{"formula": "ordered Ge0.25Si0.75", "sg": "P-4m2, No. 115", "xc": "HSE06@PBE", "computed energy band gap [eV]": 0.89}
{"formula": "zinc-blende CuBr", "observed": "band gap 3.08 eV", "xc": "GW (G₀W₀@PBE)", "computed energy band gap [eV]": 1.29}
{"formula": "rock-salt CaSe", "observed": "band gap 3.85 eV (NaCl type, single crystal, 2 K, indirect, X conduction band to Gamma valence band)", "xc": "B3PW91", "computed energy band gap [eV]": 3.65}
{"formula": "Sr2SO", "sg": "P4/mmm, No. 123", "xc": "PBE", "computed energy band gap [eV]": 2.25}
{"formula": "TiF2", "sg": "Fm-3m, No. 225", "xc": "PBEsol", "computed energy band gap [eV]": 0.20}
{"formula": "fluoroperovskite CsCaF3", "xc": "PBEsol0", "computed energy band gap [eV]": 9.94}
{"formula": "cristobalite-type BPO4", "sg": "I-4, No. 82", "case": "biaxial ε_∥ = +1.5%, (110) plane", "xc": "PBE", "computed energy band gap [eV]": 7.50}
{"formula": "NiSi3P4", "sg": "I-42m, No. 121", "case": "biaxial ε_∥ = -3%, (001) plane", "xc": "LDA", "remark": "doubtful: the gap is so narrow that the bands may be crossed or inverted", "computed energy band gap [eV]": 0.10}
{"formula": "Au2S", "sg": "Pn-3m, No. 224", "xc": "HSE06+D3(BJ)", "computed energy band gap [eV]": 2.94}
{"formula": "LiF", "case": "pressure: 6 GPa", "observed": "LiF (Fm-3m) at ambient pressure: band gap 13.7 eV (single crystal, optical absorption)", "xc": "GW (G₀W₀@PBEsol)", "computed energy band gap [eV]": 14.22}
{"formula": "LuH2", "sg": "Fm-3m", "case": "on the lattice of LaH2", "observed": "unstrained LuH2 (cubic fluorite, Fm-3m): band gap 0 eV (metallic, no gap)", "xc": "PBE", "computed energy band gap [eV]": 0.00}
{"formula": "CaGaN", "sg": "P4/nmm, No. 129", "xc": "PBEsol", "computed energy band gap [eV]": 0.00}
{"formula": "In2GaAs2Sb", "sg": "I-4m2, No. 119", "xc": "revPBE+D3(BJ)", "computed energy band gap [eV]": 0.00}
{"formula": "BaS", "sg": "Fm-3m, No. 225", "case": "lattice parameters set to SrS values", "observed": "unstrained BaS (NaCl structure, Fm-3m): band gap 3.81 eV (2 K, indirect, X-Gamma)", "xc": "HSE06@PBE", "computed energy band gap [eV]": 2.55}
{"formula": "ordered ZnS0.5Se0.5", "sg": "P3m1, No. 156", "case": "biaxial ε_∥ = +0.8%, (0001) plane", "xc": "PBE", "computed energy band gap [eV]": 1.40}
{"formula": "ordered Al0.25In0.75", "sg": "I4/mmm, No. 139", "xc": "PBEsol", "computed energy band gap [eV]": 0.00}